First-principles data

Task: estimate the HISS result for the neutral Li_{i} defect in trigonal CuSrTeO6 (P312) (27-atom supercell) (remark: doubtful: the run may have ended in a false, metastable or unconverged electronic or spin state).
Answer: largest local magnetic moment (spin contribution) 0.875 μB

Task: estimate the HSE03 result for a trigonal CuLiNaF6(11-20) slab (P312) (5.0 Å thick).
Answer: largest local magnetic moment (spin contribution) 0.561 μB

Task: estimate the r2SCAN+rVV10 result for monoclinic GeCu2O4 (C2/c).
Answer: largest local magnetic moment (spin contribution) 0.689 μB
Experiment gives GeCu2O4 (I41/amd) an ordered moment of 0.89 μB (for Cu, 2 K, neutron powder diffraction).

Task: estimate the DFT-LDA result for monoclinic RhRb4O4 (C2/m) (remark: doubtful: the run may have ended in a false, metastable or unconverged electronic or spin state).
Answer: largest local magnetic moment (spin contribution) 0.078 μB

Q: What does HSE06+D3(BJ) give for rhombohedral V3TaTe8 (R-3m)?
A: The largest local magnetic moment (spin contribution) is 1.902 μB.

Task: estimate the r2SCAN meta-GGA result for the neutral V_{Cl} defect in trigonal CdScCsCl6 (P312) (27-atom supercell) (remark: doubtful: the cell's symmetry or starting geometry may have kept it from a lower structure).
Answer: largest local magnetic moment (spin contribution) 0.309 μB

Q: What does WC give for a (11-20)-oriented film of nickel trifluoride (thickness ~10 Å, Cl replacing the outermost F atoms)?
A: The largest local magnetic moment (spin contribution) is 1.703 μB.

Task: estimate the r2SCAN meta-GGA result for the P_{N} defect in tetragonal NiBa3N2O (P4/mmm) (1 of 8 replaced).
Answer: largest local magnetic moment (spin contribution) 1.098 μB

Task: estimate the MS0 result for Ca substituting for Sn (site 2 of 2) in SnS2 (R-3m) (1 in 12) (remark: doubtful: the cell, or its vacuum, may be too small for this result).
Answer: largest local magnetic moment (spin contribution) 0.378 μB

Q: What does SCAN+rVV10 give for cubic AlFeCrHf (F-43m) (remark: doubtful)?
A: The largest local magnetic moment (spin contribution) is 3.481 μB.

Q: What does r2SCAN+rVV10 give for PbMn2Cl6 (P-31m)?
A: The largest local magnetic moment (spin contribution) is 4.564 μB.

Q: What does HSE06 hybrid DFT give for MoTlO4 (Cmmm)?
A: The largest local magnetic moment (spin contribution) is 0.908 μB.

Q: What does DSH give for the Ni_{Ga} defect (site 1 of 3) in monoclinic gallium(II) telluride (1 of 18 replaced)?
A: The largest local magnetic moment (spin contribution) is 1.672 μB.

Q: What does DFT (PBEsol) give for a tetragonal Pd2Co3Fe5(101) slab (P4/mmm) (5.4 Å thick) (remark: doubtful: the result may have an error that comes from the set-up or the analysis)?
A: The largest local magnetic moment (spin contribution) is 3.009 μB.

Q: What does LDA+U give for a dittmarite-type KH2MnPO5(100) slab (5.7 Å thick) (remark: not the ground state)?
A: The largest local magnetic moment (spin contribution) is 4.670 μB.

Task: estimate the MS0 result for orthorhombic Mn2CaNAs (Cmcm).
Answer: largest local magnetic moment (spin contribution) 3.648 μB

Q: What does r2SCAN meta-GGA give for monoclinic Mn2SCl2 (C2/m)?
A: The largest local magnetic moment (spin contribution) is 4.464 μB.

Task: estimate the r2SCAN+rVV10 result for a triclinic HgMnK2Cl6(110) slab (P-1) (14.4 Å thick) (remark: not the ground state).
Answer: largest local magnetic moment (spin contribution) 4.421 μB

Q: What does HSE06+D3 give for rhombohedral nickel phosphorus triselenide (R-3) (remark: not the ground state)?
A: The largest local magnetic moment (spin contribution) is 1.477 μB.

Q: What does DFT (PBEsol) give for a tetragonal MoZrO4(110) slab (I41/amd) (3.5 Å thick)?
A: The largest local magnetic moment (spin contribution) is 0.746 μB.

Task: estimate the BLYP result for inverse spinel nickel manganite (Imma).
Answer: largest local magnetic moment (spin contribution) 4.116 μB

Task: estimate the Hartree-Fock result for As substituting for Cu in delafossite ScCuO2 (R-3m) (1 in 7) (remark: doubtful: differences from other cells or methods may come from unequal k-meshes, smearings or other settings).
Answer: largest local magnetic moment (spin contribution) 0.571 μB

Q: What does SCAN+rVV10 give for Mn2HfWO8 (Cmmm) (remark: not the ground state)?
A: The largest local magnetic moment (spin contribution) is 3.666 μB.

Task: estimate the v2-sregTM result for cubic TbMg3 (Fm-3m).
Answer: largest local magnetic moment (spin contribution) 5.666 μB